Simulation summary

Within PBE+U, K2NiF5 (C2/m) is found to have a formation energy of -2.56 eV/atom. Within DFT (PBEsol), TiAs (Fm-3m) is found to have an elastic constant C44 of 41.28 GPa. TaNb$_3$N$_4$ (Pmm2) (biaxially strained by +4.5% in the (001) plane) was studied in DFT (PBE), where its volume equals 11.8 Å³/atom. Within SevenNet-0 (machine-learned potential), WZr$_4$C$_5$ (R-3m) is found to have a volume of 12.5 Å³/atom. Within PBE+D3(BJ), Sb2SSeTe (R3m, rhombohedral) (+1.5% (0001) biaxial strain, out-of-plane dimension fixed) is found to have a lowest optical phonon at the zone centre (negative if imaginary) of 45.48 cm⁻¹. Al$_5$P$_2$As$_3$ (R3m) was studied in GFN1-xTB (tight binding), where its elastic constant C44 equals 27.47 GPa, its Poisson's ratio (Hill average) equals 0.297, its Vickers hardness (empirical estimate) equals 4.830 GPa, its longitudinal speed of sound in a polycrystal equals 5.834 km/s, its transverse speed of sound in a polycrystal equals 3.133 km/s and its elastic Debye temperature equals 374.6 K. Within Stillinger-Weber (force field), Hg$_2$SeTe (P3m1) (uniaxially strained by +2.4% along [11-20]) is found to have a volume of 31.1 Å³/atom. Mo was studied in DFT (PBEsol), where its volume equals 15.4 Å³/atom. Experiment gives it a volume of 15.58 Å³/atom (diffraction). Within DFT (LDA), Fe3Co2Pd2 (R3m) (-1.2% uniaxial strain along [0001]) is found to have a lattice constant a of 2.586 Å, a lattice constant c of 42.34 Å, a density of 10.12 g/cm³, a mean distance to the nearest neighbour of 2.445 Å, a shortest distance from Fe to its first shell of neighbours of 2.358 Å and a longest distance from Fe to its first shell of neighbours of 2.603 Å. Within DFT (PBE), PtZnGe$_2$ (P-3m1) (fixed PtZnSn$_2$ cell) is found to have a mean distance to the nearest neighbour of 2.655 Å and a mean distance from the Ge site to its 6 nearest neighbours of 2.876 Å. A sheet of P was studied in DFT (PBEsol), where its mean distance to the nearest neighbour equals 2.213 Å, its height between the outermost atoms equals 2.113 Å, its lattice constant a equals 3.284 Å, its lattice constant b equals 4.436 Å and its mean distance from the P site to its 3 nearest neighbours equals 2.221 Å. ScLuS$_3$ (R-3c) was studied in MACE-MPA-0 (machine-learned potential), where its formation energy equals -1.71 eV/atom. Within MACE-MPA-0 (machine-learned potential), Pb$_2$SeTe (Pmc2$_1$) (under biaxial strain of +3% in the (100) plane, other dimensions fixed) is found to have an energy relative to the unstrained cell of 9.972 meV/atom and a mean in-plane stress, positive in tension of 1.432 GPa. BaTiO3 (Amm2) (-0.75% uniaxial strain along [001]) was studied in DFT (LDA), where its energy relative to the unstrained cell equals 0.465 meV/atom and its uniaxial stress, positive in tension equals -1.778 GPa. Within DFT (PBEsol), ScLuAl2O6 (P21/c) (at 3 GPa) is found to have a volume of 10.7 Å³/atom. PdSe2 (P63/mmc) was studied in optB88-vdW (remark: doubtful: it includes the strain energy of another functional's geometry), where its energy relative to the pyrite structure equals 227.6 meV/atom.